Zr₂TaCN₂ in I4/mmm was studied in PBEsol, quasi-harmonic to first order, where its α_L (directional mean, 300 K, PBEsol) equals 6.3 ×10⁻⁶ K⁻¹, its average linear thermal expansion coefficient from 300 to 1000 K calculated with PBEsol equals 7.4 ×10⁻⁶ K⁻¹ and its GGA-PBEsol mean Grüneisen coefficient at 300 K equals 1.87.

Within r2SCAN+rVV10, TlC₂O₂ in Fmm2 is found to have a formation energy of -0.62 eV/atom.

chalcopyrite CuGaSe₂ in I4̄2d was studied in hybrid DFT (HSE06), where its atomic volume equals 22.2 Å³/atom. When CuGaSe2 (I-42d) is measured, the volume is 21.76 Å³/atom (293 K, diffraction).

CsLi2YF6 in Fm-3m was studied in hybrid DFT (HSE06), where its formation energy equals -3.08 eV/atom.

Within DFT (r2SCAN), CuW₃O₉ in P4/mmm (remark: the magnetic order is undecided) is found to have a net spin moment of 0.03 μB per atom.

Rb₂ZrO₃ in C2/m was studied in DFT (r2SCAN), where its theoretical VBM–CBM gap equals 4.16 eV.

MgPtBi in F4̄3m was studied in r2SCAN+rVV10, where its width of the spectral range with hyperbolic behavior equals 0.00 eV, its CIE 1976 a,b chroma equals 10, its lightness L* equals 64, its redness (a*) equals 4, its color coordinate b* equals -9 and its minimum plasma energy over polarizations equals 5.92 eV.

Cs3InSe3 in P63/m was studied in DFT (r2SCAN), where its net spin moment equals 0.00 μB per atom.